DFT results

Q: What does PET-OMAD-S (machine-learned potential) give for rhombohedral ordered Cs₀.₅Na₀.₅Cl (space group R-3m) (+3% (0001) biaxial strain, out-of-plane dimension fixed)?
A: The strain energy is 5.858 meV per atom and the average in-plane stress (tensile positive) is 0.981 GPa.

Q: What does HSEsol give for monoclinic Ag₂In₂GeS₆ (space group Cc) (applied [010]–[001] shear of +1.12%)?
A: The computed band gap is 1.85 eV.
As measured, unstrained Ag2In2GeS6 (Cc) has an optical gap of 1.96 eV (single crystal, 300 K).

Q: What does DFT (PBE) give for rock-salt GaN (space group Fm-3m)?
A: The Poisson's ratio (Hill) is 0.226, the longitudinal sound velocity vl (polycrystalline) is 7.432 km s⁻¹, the shear sound speed (polycrystalline) is 4.422 km s⁻¹ and the θD^el is 682.2 K.
In the lab, GaN (P63mc) shows a Poisson's ratio of 0.183 (298 K) and a transverse speed of sound of 4.44 km/s (from the single-crystal elastic constants). In the lab, GaN (wurtzite, P63mc) shows a longitudinal speed of sound of 8 km/s and a Debye temperature of 600 K.

Task: estimate the HSE06@PBE result for monoclinic Sn₂Ge₂SSe₃ (space group Pm).
Answer: computed min. direct gap 1.324 eV

Q: What does DFT (LDA) give for NaSH (space group P21/m) (remark: doubtful: it relaxed to a cell whose proportions differ from the given one's by over 8%)?
A: The total energy with respect to the Pbcm structure is 2.89 meV per atom.

Task: estimate the SevenNet-l3i5 (machine-learned potential) result for hexagonal PdSe (space group P6₃/mmc).
Answer: average volume per atom 19.0 Å^3/atom
Experimentally, PdSe (P42/mbc) has a volume of 19.50 Å³/atom (153 K, diffraction).

Task: estimate the DFT (PBE) result for tetragonal Fe₉Ga₂Si (space group I4/mmm).
Answer: density of electronic states g(E) within roughly 0.4 eV on either side of the Fermi level 0.907 states/eV per atom, near-EF spin polarization -28.22 % and largest on-site spin moment 2.473 μB

Q: What does PET-OMAD-S (machine-learned potential) give for trigonal TaNb₅CN₅ (space group P3m1)?
A: The lowest ω_opt(Γ) (< 0 if imaginary) is 80.24 cm-1.